Calculated properties

| crystal | symmetry | case | lab value | method | remark | result |
|---|---|---|---|---|---|---|
| α-Ti | P6_3/mmc | - | shear modulus 43.8 GPa (293 K), Young's modulus 116 GPa (α, hcp, annealed), C11 162 GPa (hexagonal, single crystal, 298 K), C12 92 GPa (hcp, single crystal, 298 K), C13 66 GPa (single crystal), C33 181 GPa (hcp alpha, single crystal, ultrasonic) | PET-OMat-S (machine-learned potential) | - | VRH shear modulus G 60.30 GPa; aggregate Young's modulus Y (VRH) 152.5 GPa; single-crystal elastic constant C11 196.1 GPa; single-crystal elastic constant C12 45.58 GPa; single-crystal elastic constant C13 72.09 GPa; single-crystal elastic constant C33 202.6 GPa |
| AsLi3 | Fm-3m | - | - | GGA-PBE | - | VRH shear modulus G 31.70 GPa; aggregate Young's modulus Y (VRH) 75.08 GPa; single-crystal elastic constant C11 57.38 GPa; single-crystal elastic constant C12 30.76 GPa; single-crystal elastic constant C44 55.93 GPa |
| fcc Co | - | - | Young's modulus 199.7 GPa (β (fcc), 298 K), C11 225 GPa (298 K), C12 160 GPa (298 K), C44 92 GPa (298 K), Poisson's ratio 0.337 (β (fcc), 298 K); Co (P63/mmc): shear modulus 80 GPa (298 K) | SevenNet-l3i5 (machine-learned potential) | - | VRH shear modulus G 63.02 GPa; aggregate Young's modulus Y (VRH) 156.1 GPa; single-crystal elastic constant C11 131.9 GPa; single-crystal elastic constant C12 83.34 GPa; single-crystal elastic constant C44 116.8 GPa; Poisson's ratio (Voigt–Reuss–Hill average) 0.239 |
| F6PtZn | R-3 | lattice parameters set to NiPtF6 values | - | GGA-PBE | - | VRH shear modulus G 24.43 GPa; aggregate Young's modulus Y (VRH) 61.48 GPa; single-crystal elastic constant C11 65.62 GPa; single-crystal elastic constant C12 13.20 GPa; single-crystal elastic constant C13 40.86 GPa |
| BaO3Ti | Pm-3m | lattice parameters set to BaSnO3 values | unstrained BaO3Ti (cubic, Pm-3m): Young's modulus 120 GPa (ceramic, above Tc), C11 214 GPa, C12 140 GPa, C44 119 GPa; unstrained BaO3Ti (tetragonal, P4mm): shear modulus 67 GPa (polycrystal, 293 K, isotropic average from single-crystal data), Poisson's ratio 0.332 (polycrystal, 293 K, isotropic average from single-crystal data) | PET-OMat-S (machine-learned potential) | - | VRH shear modulus G 72.47 GPa; aggregate Young's modulus Y (VRH) 172.6 GPa; single-crystal elastic constant C11 156.3 GPa; single-crystal elastic constant C12 61.40 GPa; single-crystal elastic constant C44 96.27 GPa; Poisson's ratio (Voigt–Reuss–Hill average) 0.191 |
| HfSiC2 | Cm | - | - | PET-MAD-S 1.6 (machine-learned potential) | - | VRH shear modulus G 71.56 GPa; aggregate Young's modulus Y (VRH) 187.4 GPa; Poisson's ratio (Voigt–Reuss–Hill average) 0.309; longitudinal wave speed c_L in a polycrystal 5.955 km s⁻¹; polycrystalline transverse sound velocity 3.129 km s⁻¹; Debye characteristic temperature from elastic data 441.9 K |
| Al3AsGa3P5 | P3m1 | - | - | MACE-MPA-0 (machine-learned potential) | - | VRH shear modulus G 42.17 GPa; aggregate Young's modulus Y (VRH) 108.7 GPa; single-crystal elastic constant C11 142.8 GPa; single-crystal elastic constant C12 62.55 GPa; single-crystal elastic constant C13 45.63 GPa; single-crystal elastic constant C33 180.6 GPa |
| In8Se5S3 | Cm | - | - | PET-OMat-S+D3(BJ) (machine-learned potential) | - | VRH shear modulus G 14.96 GPa; aggregate Young's modulus Y (VRH) 38.11 GPa; Poisson's ratio (Voigt–Reuss–Hill average) 0.274 |
| C2CrMo | P4/mmm | - | - | MACE-MPA-0 (machine-learned potential) | - | VRH shear modulus G 116.0 GPa; aggregate Young's modulus Y (VRH) 310.9 GPa; single-crystal elastic constant C11 503.2 GPa; single-crystal elastic constant C12 268.1 GPa; single-crystal elastic constant C13 215.1 GPa; single-crystal elastic constant C33 515.4 GPa |
| ordered Ga0.5Al0.5P | P3m1 | - | - | PET-MAD-S 1.6 (machine-learned potential) | - | VRH shear modulus G 48.98 GPa; aggregate Young's modulus Y (VRH) 122.2 GPa; single-crystal elastic constant C11 151.7 GPa; single-crystal elastic constant C12 52.71 GPa; single-crystal elastic constant C13 34.89 GPa; single-crystal elastic constant C33 178.7 GPa |
| F6NiZr | Fm-3m | - | - | PBE+U | - | VRH shear modulus G 36.47 GPa; aggregate Young's modulus Y (VRH) 96.89 GPa; single-crystal elastic constant C11 229.3 GPa; single-crystal elastic constant C12 26.26 GPa; single-crystal elastic constant C44 15.29 GPa; maximum atom-resolved spin moment 1.816 μ_B |
| wurtzite InAs | P63mc | - | InAs (F-43m): shear modulus 28 GPa, Young's modulus 74 GPa | GGA-PBE | doubtful | VRH shear modulus G 23.13 GPa; aggregate Young's modulus Y (VRH) 59.86 GPa; single-crystal elastic constant C11 81.05 GPa; single-crystal elastic constant C12 38.03 GPa; single-crystal elastic constant C13 24.94 GPa; single-crystal elastic constant C33 97.38 GPa |
| SnYZn | Imma | - | - | PET-OMat-S (machine-learned potential) | - | VRH shear modulus G 17.38 GPa; aggregate Young's modulus Y (VRH) 47.54 GPa |
| ordered SnS0.25Te0.75 | Pm | - | - | SevenNet-l3i5 (machine-learned potential) | - | VRH shear modulus G 13.58 GPa; aggregate Young's modulus Y (VRH) 35.35 GPa; Poisson's ratio (Voigt–Reuss–Hill average) 0.301; longitudinal wave speed c_L in a polycrystal 2.851 km s⁻¹; polycrystalline transverse sound velocity 1.520 km s⁻¹; Debye characteristic temperature from elastic data 160.2 K |
| CuGaRe2 | P4/mmm | - | - | PET-OMat-S (machine-learned potential) | - | VRH shear modulus G 62.89 GPa; aggregate Young's modulus Y (VRH) 172.9 GPa; single-crystal elastic constant C11 243.4 GPa; single-crystal elastic constant C12 222.5 GPa; single-crystal elastic constant C13 220.1 GPa; single-crystal elastic constant C33 250.8 GPa |
| wurtzite InN | P6_3mc | - | C12 104 GPa (wurtzite, 300 K); InN (P63mc): C11 225 GPa (film, grazing-incidence inelastic x-ray scattering), C13 108 GPa (film, grazing-incidence inelastic x-ray scattering), C33 265 GPa (film, grazing-incidence inelastic x-ray scattering) | rev-vdW-DF2 | - | VRH shear modulus G 51.47 GPa; aggregate Young's modulus Y (VRH) 136.0 GPa; single-crystal elastic constant C11 201.9 GPa; single-crystal elastic constant C12 99.79 GPa; single-crystal elastic constant C13 80.74 GPa; single-crystal elastic constant C33 213.0 GPa |
| FeAl2 | I4/mmm | on the lattice of RuAl2 | - | PET-OMat-S (machine-learned potential) | - | VRH shear modulus G 64.66 GPa; aggregate Young's modulus Y (VRH) 154.2 GPa; single-crystal elastic constant C11 117.6 GPa; single-crystal elastic constant C12 50.69 GPa; single-crystal elastic constant C13 68.24 GPa; single-crystal elastic constant C33 159.5 GPa |
| MoSSe | P-3m1 | - | - | GFN1-xTB (tight binding) | doubtful: it relaxed to a cell whose proportions differ from the given one's by over 8% | VRH shear modulus G 22.69 GPa; aggregate Young's modulus Y (VRH) 58.75 GPa; single-crystal elastic constant C11 135.8 GPa; single-crystal elastic constant C12 35.77 GPa; single-crystal elastic constant C13 10.56 GPa |
| O3SnZn | R32 | - | - | MACE-MPA-0 (machine-learned potential) | - | VRH shear modulus G 49.81 GPa; aggregate Young's modulus Y (VRH) 135.2 GPa; single-crystal elastic constant C11 246.6 GPa; single-crystal elastic constant C12 141.7 GPa; single-crystal elastic constant C13 101.1 GPa; single-crystal elastic constant C33 238.2 GPa |
| B4CHf5 | R-3m | - | - | MACE-MPA-0 (machine-learned potential) | - | VRH shear modulus G 98.42 GPa; aggregate Young's modulus Y (VRH) 251.9 GPa; single-crystal elastic constant C11 305.5 GPa; single-crystal elastic constant C12 106.7 GPa; single-crystal elastic constant C13 149.2 GPa; single-crystal elastic constant C33 296.5 GPa |
| ordered Sn0.5Ge0.5 | F-43m | - | - | GGA-PBE | - | VRH shear modulus G 28.91 GPa; aggregate Young's modulus Y (VRH) 71.77 GPa; single-crystal elastic constant C11 74.30 GPa; single-crystal elastic constant C12 32.21 GPa; single-crystal elastic constant C44 35.76 GPa |
| CoLaPdSi2 | I-4m2 | - | - | PET-OMat-S (machine-learned potential) | - | VRH shear modulus G 61.25 GPa; aggregate Young's modulus Y (VRH) 155.7 GPa; single-crystal elastic constant C11 184.4 GPa; single-crystal elastic constant C12 63.53 GPa; single-crystal elastic constant C13 88.67 GPa; single-crystal elastic constant C33 168.0 GPa |
| ordered GaP0.5Sb0.5 | P-4m2 | - | - | SevenNet-l3i5 (machine-learned potential) | - | VRH shear modulus G 30.23 GPa; aggregate Young's modulus Y (VRH) 77.17 GPa; single-crystal elastic constant C11 103.7 GPa; single-crystal elastic constant C12 31.84 GPa; single-crystal elastic constant C13 41.94 GPa; single-crystal elastic constant C33 80.43 GPa |
| ordered Sn0.5Ge0.25Si0.25O2 | Cmm2 | - | - | rigid-ion Morse (force field) | - | VRH shear modulus G 136.5 GPa; aggregate Young's modulus Y (VRH) 346.0 GPa |
| AgCo5Sn2 | Pm | - | - | MACE-MPA-0 (machine-learned potential) | - | VRH shear modulus G 44.86 GPa; aggregate Young's modulus Y (VRH) 121.9 GPa; Poisson's ratio (Voigt–Reuss–Hill average) 0.358; longitudinal wave speed c_L in a polycrystal 4.626 km s⁻¹; polycrystalline transverse sound velocity 2.173 km s⁻¹; Debye characteristic temperature from elastic data 302.2 K |
| AsBiGaIn | Pmm2 | - | - | PET-MAD-S 1.6 (machine-learned potential) | - | VRH shear modulus G 24.14 GPa; aggregate Young's modulus Y (VRH) 61.75 GPa |
| wurtzite AlSb | - | - | AlSb (F-43m): shear modulus 33 GPa (polycrystal, 298 K); AlSb (zincblende, F-43m): Young's modulus 79.4 GPa (isotropic polycrystal average) | GGA-PBE | - | VRH shear modulus G 28.49 GPa; aggregate Young's modulus Y (VRH) 71.79 GPa; single-crystal elastic constant C11 91.88 GPa; single-crystal elastic constant C12 33.14 GPa; single-crystal elastic constant C13 23.32 GPa |
| ordered TiTa0.5Nb0.5Co4 | R3m | - | - | MACE-MPA-0 (machine-learned potential) | - | VRH shear modulus G 72.55 GPa; aggregate Young's modulus Y (VRH) 195.2 GPa; single-crystal elastic constant C11 315.5 GPa; single-crystal elastic constant C12 161.5 GPa; single-crystal elastic constant C13 154.7 GPa; single-crystal elastic constant C33 323.9 GPa |
| Be3MgO4 | P3m1 | - | - | r2SCAN meta-GGA | - | VRH shear modulus G 84.70 GPa; aggregate Young's modulus Y (VRH) 220.3 GPa; single-crystal elastic constant C11 320.6 GPa; single-crystal elastic constant C12 109.8 GPa; single-crystal elastic constant C13 94.48 GPa |
| C2ScZn3 | P6/mmm | - | - | PET-OMat-S (machine-learned potential) | - | VRH shear modulus G 18.62 GPa; aggregate Young's modulus Y (VRH) 53.23 GPa; single-crystal elastic constant C11 136.5 GPa; single-crystal elastic constant C12 132.8 GPa; single-crystal elastic constant C13 79.39 GPa; single-crystal elastic constant C33 290.1 GPa |
| wurtzite InSb | - | B4-type starting model | InSb (F-43m): shear modulus 23 GPa (isotropic average); InSb (zincblende, F-43m): Young's modulus 61.9 GPa (isotropic polycrystal average) | vdW-DF-C09 | doubtful | VRH shear modulus G 16.94 GPa; aggregate Young's modulus Y (VRH) 44.78 GPa; single-crystal elastic constant C11 65.60 GPa; single-crystal elastic constant C12 35.82 GPa; single-crystal elastic constant C13 23.10 GPa; single-crystal elastic constant C33 81.76 GPa |
| Ba2O6ScTa | P4/mmm | - | - | GGA-PBE | - | VRH shear modulus G 92.51 GPa; aggregate Young's modulus Y (VRH) 228.6 GPa; single-crystal elastic constant C11 299.2 GPa; single-crystal elastic constant C12 83.70 GPa; single-crystal elastic constant C13 75.80 GPa |